DFT results

r²SCAN run on zinc-blende beryllium sulphide (110) surface [F-43m, cubic], film 15.5 angstroms in thickness finished: average nearest-neighbor distance ⟨dNN⟩ = 2.079 Å, film thickness (nucleus to nucleus) = 13.96 Å, shortest interatomic contact = 2.019 Å
DFT-LDA run on stannous oxide [Pmn2_1, orthorhombic], 2D sheet, 3L finished: calculated band gap Eg = 1.77 eV; vs experimental value: SnO (P4/nmm): optical gap = 4.2 eV (nanostructure, 1 layer, electron energy-loss onset)
GGA-PBE run on zinc-blende InSb [F-43m], (110) surface, 9.4 Å film finished: electron affinity χ = 3.86 eV; vs experimental value: electron affinity = 4.59 eV (single crystal, (110) face, photoelectric threshold minus gap)
HSE06@PBE run on GaAl2P3 (11-20) surface [P3m1, trigonal], film 3.9 angstroms in thickness finished: electron affinity χ = 3.47 eV